First-principles data

ScRu2B3 [Cmcm]
functional: PBE
density: 7.28 g/cm³
energy above competing phases: -15 meV/atom
cohesive energy: 6.69 eV/atom
states at Fermi level: 0.33 per eV per atom

tetragonal LiNi$_{8}$ [I4/mmm]
functional: r2SCAN
formation energy: 0.04 eV/atom

beta-PbTeO$_{3}$
functional: PBE
formation energy: -1.09 eV/atom

tetragonal BeCN$_{2}$ [I-4m2]
functional: HSE06+D3
calculated band gap: 5.01 eV

monoclinic Cs$_{3}$RbCd$_{2}$O$_{4}$ [P2$_{1}$]
functional: r2SCAN
density: 5.52 g/cm³
energy above competing phases: 6 meV/atom
cohesive energy: 2.86 eV/atom

BaMg2FeTe4I [I4/mcm]
functional: PBE
volume: 30.2 Å³/atom

pyrite-type ZnF$_{2}$
functional: r2SCAN
formation energy: -2.56 eV/atom
expt.: ZnF2 (P42/mnm): formation enthalpy = -764.4 kJ/mol, or -2.641 eV/atom (298 K, fluorine bomb calorimetry)

Sb6O13 [Cm], no spin
functional: r2SCAN
calculated band gap: 2.14 eV

monoclinic CaBe$_{2}$AsP [P2/m]
functional: r2SCAN
volume: 16.8 Å³/atom

hexagonal CsScBr$_{3}$ [P6$_{3}$/mmc]
functional: r2SCAN
density: 4.17 g/cm³
energy above competing phases: 3 meV/atom
cohesive energy: 3.68 eV/atom
states at Fermi level: 0.39 per eV per atom

beta-NaFeO$_{2}$
functional: r2SCAN
volume: 13.4 Å³/atom
expt.: volume = 13.60 Å³/atom (diffraction)

BiZrO3F3 [R3], no spin
functional: r2SCAN
density: 5.44 g/cm³
cohesive energy: 4.83 eV/atom

tetragonal La$_{2}$ThMnO [P4/mmm]
functional: r2SCAN
volume: 25.4 Å³/atom

tetragonal MgInAlTe$_{4}$ [I-4]
functional: r²SCAN+rVV10
volume: 33.5 Å³/atom

orthorhombic Mn$_{2}$O$_{3}$ [Fdd2]
functional: r²SCAN+U+rVV10
calculated least direct gap: 1.24 eV
expt.: Mn2O3 (ζ, perovskite, P-1): band gap = 0.45 eV (direct)

trigonal Y$_{2}$NF$_{2}$ [P-3m1]
functional: r²SCAN+rVV10
volume: 13.8 Å³/atom